Task: estimate the r2SCAN result for Heusler MnCo$_{2}$Ge (under an applied pressure of 10 GPa).
Answer: net magnetic moment μ 1.3 μ_B/atom
When MnCo2Ge (Fm-3m) at ambient pressure is measured, the saturation moment per atom is 1.278 μB (saturation magnetisation).

Task: estimate the MACE-MPA-0 (machine-learned potential) result for TiFe3CoAu [R3m].
Answer: polycrystalline transverse sound velocity 2.734 km s⁻¹ and Debye temperature from elastic constants 385.1 K

Task: estimate the GLLB-SC result for BaSrSc2Se6 [Cm].
Answer: calculated E$_{g}$ (direct) 3.125 eV

Task: estimate the HSE06 result for TaV2SiC4 [P3m1] (at 4.5 GPa).
Answer: calculated energy gap 0.0 eV

Task: estimate the r2SCAN result for PdLiIn$_{2}$ [Fm$\bar{3}$m, no. 225].
Answer: volume per atom 18 Å^3/atom

Task: estimate the vdW-DF-cx result for monoclinic Ag₂Al₂SSe₂Te [C2] (remark: doubtful: it includes the strain energy of another functional's geometry).
Answer: enthalpy of formation -0.5 eV atom⁻¹

Task: estimate the PET-OMAD-S (machine-learned potential) result for PdAlTe$_{4}$ [C2/m, no. 12] (-1.6% equibiaxial strain in (001)) (remark: without LO-TO splitting).
Answer: maximum zone-center phonon frequency (no LO-TO splitting) 291 cm^-1

Task: estimate the GW (G0W0 from r2SCAN) result for CdZnSSe [Pmm2, no. 25].
Answer: calculated energy gap 2.1 eV
As measured, Cd0.5Zn0.5S0.5Se0.5 (wurtzite, P63mc) has a band gap of 2.43 eV (film, 300 K, optical transmission).

Task: estimate the r2SCAN+rVV10 result for CrRh$_{4}$ [I4/m, no. 87] (+1% [100] uniaxial strain).
Answer: mean density of states in a window of roughly ±0.2 eV centred on E$_{F}$ 0.958 states/eV per atom, degree of spin polarisation around E$_{F}$ 23.89 % and largest atomic spin magnetic moment 2.857 μ_B

Task: estimate the DD-r2SCANH result for Ti$_{3}$Si$_{4}$C$_{7}$ [R3m, no. 160] (+1% equibiaxial strain in (10$\bar{1}$0)).
Answer: calculated energy gap 1.3 eV

Task: estimate the PET-MAD-S 1.6 (machine-learned potential) result for ScCu$_{3}$Al$_{2}$O$_{6}$ [P$\bar{3}$m1, no. 164].
Answer: G$_{VRH}$ 71.84 GPa, Young's modulus (Voigt–Reuss–Hill average) 188.6 GPa, C$_{11}$ 259.6 GPa, C$_{12}$ 83.81 GPa, C$_{13}$ 92.80 GPa and C$_{33}$ 527.4 GPa

Task: estimate the HSE06 result for LaPdNiZn [R3m, no. 160] (remark: without LO-TO splitting).
Answer: maximum zone-center phonon frequency (no LO-TO splitting) 210 cm^-1